Calculated properties

1. Li2ZnGeTe4 (I-4): r2SCAN formation energy -0.6 eV/atom
2. LaSc2In3 (P4/mmm): PBEsol bulk modulus 65 GPa
3. Ta2Si3C5 (P3m1): MS-B86bl density of states within about 0.2 eV of the Fermi level 0.296 states/eV per atom
4. MgCd5S2Te4 (P3m1), under 6 GPa pressure: r2SCAN volume 28 Å³/atom
5. vacancy-ordered double perovskite Cs2PtBr6: PBEsol calculated band gap 1.2 eV [lab value: optical gap = 1.88 eV (powder)]
6. Sr2CrO2Cl2 (I4/mmm): r2SCAN (remark: not the ground state) largest spin moment on one atom 3.171 μB
7. RbCd2BO3Cl2 (R32): SevenNet-l3i5 (machine-learned potential) bulk modulus 20 GPa
8. SrMg4Sc (F-43m), +2.4% strain along the [110] axis, no transverse cell relaxation: HSE06 density of states within about 0.2 eV of the Fermi level 0.596 states/eV per atom, energy relative to the unstrained cell 2.782 meV/atom, uniaxial stress, positive in tension 1.435 GPa
9. K3Al2GaSb3H3 (Cm): PBEsol volume 25 Å³/atom
10. ordered Sr2Ir2Al0.5Ga0.5Si (I4mm): TPSS (remark: doubtful: it includes the strain energy of another functional's geometry) energy of mixing from Sr2Ir2GaSi and Sr2Ir2AlSi in the P4mm structure -0.440 meV/atom
11. ZnSiN2 (P3m1), under 12 GPa pressure: r2SCAN volume 10 Å³/atom
12. Ba2CaS3 (Immm): PBEsol hole mass (harmonic mean over directions) 0.546 m_e, shear modulus (Hill average) 28.49 GPa, Young's modulus (Hill average) 71.65 GPa, Poisson's ratio (Hill average) 0.258, longitudinal speed of sound in a polycrystal 4.696 km/s